DFT results

| formula | space group | case | lab value | functional | calculated minimum vertical band gap [eV] |
|---|---|---|---|---|---|
| ZnCdBi4Se8 | C2 | - | - | HSE06@PBE | 0.803 |
| CsSnBrCl2 perovskite | P4/mmm | - | CsSnBrCl2 (alloy, Pm-3m): band gap 2.42 eV (diffuse reflectance) | GW (G0W0 from LDA) | 1.191 |
| cotunnite HfO2 | - | - | HfO2 (monoclinic, P21/c): smallest direct gap 5.61 eV (powder, 300 K, diffuse reflectance) | HSE06@PBE | 5.163 |
| cubic perovskite CsPbF3 | - | +1.5% biaxial strain parallel to (001), zero out-of-plane strain | - | mBJ | 4.059 |
| WMoO6 | Amm2 | at 6 GPa | - | GW (G0W0 from PBE) | 2.400 |
| HfSnO4 | Pmn2_1 | - | - | PBE | 2.073 |
| LaAlH6 | R-3m | +1% biaxial strain in the (0001) plane, other dimensions held | - | HSE06 | 4.126 |
| Na4SrSe2F2 | P4/mmm | keeping the Na4SrTe2F2 lattice | - | HSE06@PBE | 2.416 |
| InGa2AlP4 | Pm | +1.5% biaxial strain parallel to (010) | - | PBE | 0.885 |
| W4S3Se5 | P3m1 | +2% biaxial strain in the (0001) plane, other dimensions held | - | PBE+D3(BJ) | 0.808 |
| In4Se3S | Cm | - | - | HSE06@PBE | 0.999 |
| cubic LaAlO3 | - | +1% biaxial strain parallel to (111) | unstrained LaAlO3 (R-3c): band gap 5.6 eV (single crystal, optical measurement) | GW (G0W0 from PBEsol) | 4.928 |
| Si3GeO8 | Pmmm | +1% uniaxial strain parallel to [100] | - | PBEsol | 3.789 |
| cubic BaTiO3 | Pm-3m | - | band gap 3.41 eV (thermal gap from high-temperature equilibrium conductivity (above 600 C), conductivity minimum vs PO2) | GW (G0W0 from LDA) | 3.258 |
| Cs2InGaSe4 | I-42m | - | - | LDA | 1.774 |
| ferroelectric LiNbO3 | R3c | +1.6% biaxial strain parallel to (10-10) | unstrained LiNbO3 (R3c): smallest direct gap 4.3 eV (single crystal, 298 K, direct transition) | HSE06@PBE | 5.352 |
| Pb2Sn2N3F3 | Pmmm | - | - | HSE06 | 0.723 |
| wurtzite AlSb | P63mc | +2.4% biaxial strain in the (11-20) plane | unstrained AlSb (zincblende, F-43m): smallest direct gap 2.3 eV (295 K, critical point E0, electroreflectance) | GW (G0W0 from PBE) | 1.301 |
| wurtzite AlAs | P6_3mc | - | AlAs (zincblende, F-43m): smallest direct gap 3.02 eV (300 K) | GW (G0W0 from PBE) | 2.440 |
| Ta2NbPO10 | Pmm2 | on the lattice of Ta2NbVO10 | - | PBE | 0.673 |
| beta-GaN | - | under an applied pressure of 1.5 GPa | GaN (cubic, F-43m) at ambient pressure: band gap 3.3 eV | GW (G0W0 from PBE) | 2.367 |
| YAl3O6 | Pm | - | - | LDA | 3.533 |
| rock-salt MgS | Fm-3m | +3% biaxial strain in the (001) plane, other dimensions held | - | HSE06@PBE | 4.217 |
| GeSi2N4 | P2_1/m | - | - | r2SCAN | 4.354 |
| GaNbO4 | Pmc2_1 | - | - | HSE06@PBE | 4.364 |
| Ga2AlAs3 | P3m1 | +1.5% biaxial strain parallel to (0001) | - | r2SCAN+rVV10 | 0.972 |
| Sr2BiTaO6 | Pmm2 | under an applied pressure of 6 GPa | - | PBEsol | 2.187 |
| CaBr2 | Pnnm | keeping the CaCl2 lattice | - | HSE06@PBE | 5.730 |
| Mg2GeO4 | P-3m1 | +1% biaxial strain parallel to (0001), zero out-of-plane strain | Mg2GeO4 (spinel, Fd-3m): optical gap 5.1 eV (film, spectroscopic ellipsometry) | PBEsol | 3.222 |
| InGaS2 | - | sheet, +1% uniaxial strain along a shortest lattice vector, other dimensions held | - | PBE0@PBE | 3.382 |
| Pb4S2TeSe | Pm | - | - | LDA | 0.305 |
| GeSi15 | Amm2 | -2.4% biaxial strain in the (010) plane, other dimensions held | - | rSCAN | 0.441 |